Computed values

Compound & Space group & Functional & Remark & Net moment [μB/atom] & measured \\
\hline
aluminum molybdate (Al2Mo3O12) & Ia-3d, no. 230 & r2SCAN+U+rVV10 & - & 0.00 & - \\
cubic yttrium oxyfluoride & F-43m, no. 216 & PBE0 & - & 0.00 & - \\
Tl2HfO3 & Cmc21 & r²SCAN & - & 0.00 & - \\
orthorhombic silver aluminate & - & HSE & - & 0.00 & - \\
BiMg8RhSn14O40 & Pm & r²SCAN & - & 0.00 & - \\
RbAsS6 & Pmn2_1, no. 31 & r2SCAN+rVV10 & - & 0.00 & - \\
Mn2InSbO6 & P-1, no. 2 & r2SCAN+U & - & 0.00 & - \\
Cs6YSb3 & P2_1/m, no. 11 & r2SCAN+rVV10 & - & 0.00 & - \\
Ga2GeO5 & C2/c, no. 15 & r²SCAN & - & 0.00 & - \\
Gd4Hf3O12 & R3, no. 146 & r²SCAN & the magnetic order is undecided & 0.00 & - \\
tetragonal indium monotelluride & I4/mcm, no. 140 & r2SCAN+rVV10 & - & 0.00 & - \\
Li4Mn9O20 & P-1, no. 2 & r2SCAN+U & the magnetic order is undecided & 0.82 & - \\
ordered W0.5Mo0.5Se1.5S0.5 & P-6m2, no. 187 & HSE & - & 0.00 & - \\
La4Zn3O9 & Pnma, no. 62 & r²SCAN & - & 0.00 & - \\
tetragonal barium peroxide & - & HSE & - & 0.00 & - \\
SrNdAlGeO6 & P21/m & r²SCAN & 4f moments left out & 0.00 & - \\
Nb3ReAu2 & P2/m, no. 10 & r²SCAN & - & 0.00 & - \\
TiWC2 & I4_1/amd, no. 141 & r²SCAN & - & 0.00 & - \\
Tc3Ge & P4_2/mnm, no. 136 & GGA-PBEsol & - & 0.00 & - \\
LiAgZnGeO4 & Pc & HSE & - & 0.00 & - \\
VW6Tl & P4/nmm, no. 129 & r²SCAN & - & 0.00 & - \\
CaAgTlIn & Pnma & r²SCAN & - & 0.00 & - \\
Ca3Mn2Si4O14 & C2/c, no. 15 & r2SCAN+U & the magnetic order is undecided & 0.35 & - \\
Ti4WC4N & P6_3/mmc, no. 194 & r²SCAN & - & 0.00 & - \\
NiPt & R-3m & r²SCAN & - & 0.55 & Ni0.5Pt0.5 (alloy, Fm-3m): saturation moment per atom 0.22 μB (average moment per atom) \\
Ti3H & P-3m1, no. 164 & r²SCAN & - & 0.00 & - \\
CdSnTe2 & R3m, no. 160 & HSE06+D3 & - & 0.00 & - \\
Ca5In2O6 & R-3m, no. 166 & r²SCAN & - & 0.00 & - \\
NdThTaSiO8 & C2, no. 5 & r²SCAN & 4f moments left out & 0.00 & - \\
Hf10Tl2Ga3C6 & P-6m2, no. 187 & r²SCAN & - & 0.00 & - \\
RuAl3Ge2 & Pbcn, no. 60 & r²SCAN & - & 0.00 & - \\
Y15AgTi15MoO56 & R-3m, no. 166 & r²SCAN & - & 0.00 & - \\